formula  symmetry  system  functional  remark  result  measured
ordered CoGe0.5Si0.5(001) surface  P2_1, #4  9.0 Å thick film  rSCAN  -  workfunction 4.65 eV  -
ordered Hf0.5Zr0.5N(11-20) surface  P-6m2, #187  7.9 Å thick film  PBE  -  surface energy σ 2.45 J m⁻²  -
FeNiB2(010) surface  P2_1/m, #11  9.0 Å thick film  PBEsol  doubtful  workfunction 5.31 eV  -
In2GaAsP2  Cc  -  AM05  doubtful: it includes the strain energy of another functional's geometry  E_form -0.25 eV atom⁻¹  -
SnSi5C3Ge3  Pm, #6  -  PBE  -  E_form 0.31 eV atom⁻¹  -
SrHfCO(11-20) surface  R3m, #160  6.9 Å thick film  HSE06@PBE  -  ionisation energy 3.27 eV  -
In2GaP3(100) surface  I-4m2, #119  10.1 Å thick film  HSE06@PBE  -  ionisation energy 5.55 eV  -
Cs2LiInCl6  P4/mmm, #123  -  PBEsol  -  volume per atom 28.0 Å³ per atom  Cs2LiInCl6 (R-3m): volume 28.02 Å³/atom (diffraction)
zincblende scandium mononitride(110) surface  -  10.3 Å thick film  r2SCAN+rVV10  -  electron affinity (EA) 1.96 eV  -
W2MoS6  P1  Ta substituting for Mo, 1 in 4  GFN1-xTB (tight binding)  -  calculated largest Eg near the Fermi energy 1.592 eV; calculated E_gap (HOMO-LUMO) 0.000 eV  -
CoNiGeSi  Pmc2_1, #26  -  PBEsol  -  N(E) within ~0.2 eV of EF 0.333 states/eV per atom  -
ordered Ge0.7Si0.3  Cm, #8  neutral antisite Ge on the Si sublattice (Ge_Si) (site 3 of 3), 30-site supercell  GFN1-xTB (tight binding)  -  calculated E_gap (HOMO-LUMO) 0.157 eV  -
ordered Sc0.5Al0.5N(11-20) surface  P3m1, #156  6.7 Å thick film  HSE06  -  calculated direct band gap 3.264 eV  -
Fe2AsCl  P4mm  sheet, 4 layers  rev-vdW-DF2  -  magnetic moment 1.15 μB per atom  -
Na4Se5S  Cm  -  vdW-DF-cx  -  ΔH_mix relative to Na2S3 (Cmc21) and Na2Se3 (Cmc21) 19.50 meV atom⁻¹  -
ordered GaTe0.25Se0.75  Cm, #8  two-dimensional (2D) nanosheet, 2L  PBE+D3(BJ)  -  calculated E_gap 1.25 eV  -